Computed values

With rVV10, we obtain for Fe2CrCSn (space group P4/mmm) (+1% biaxial strain in the (001) plane) a volume of 12.3 Å3/atom.

Calculations on SrCrF6 (space group R-3m, #166) with GGA-PBEsol yield a volume of 12.4 Å3/atom. Experimentally, it has a volume of 12.52 Å³/atom (diffraction).

Calculations on URe2 (space group Cmcm) with HSEsol yield a computed electronic band gap of 0.00 eV.

With B3PW91, we obtain for CCl3F3Si (space group C2/m, #12) a computed electronic band gap of 8.24 eV.